Crystal; Symmetry; System; Theory; Volume [Å³/atom]; experiment
GaIn4N5; I-4m2; -; revPBE0; 14.7; -
Cd3ZnTe4; Cm, #8; -; MACE-MPA-0+D3(BJ) (machine-learned potential); 33.4; -
open-framework Si (Si24); Cmcm, #63; ε_biax = -1% in the (010) plane; PBEsol; 21.2; unstrained Si (Fd-3m): volume 20.02 Å³/atom (diffraction)
SnSi3; P2/m; -; LDA; 22.8; -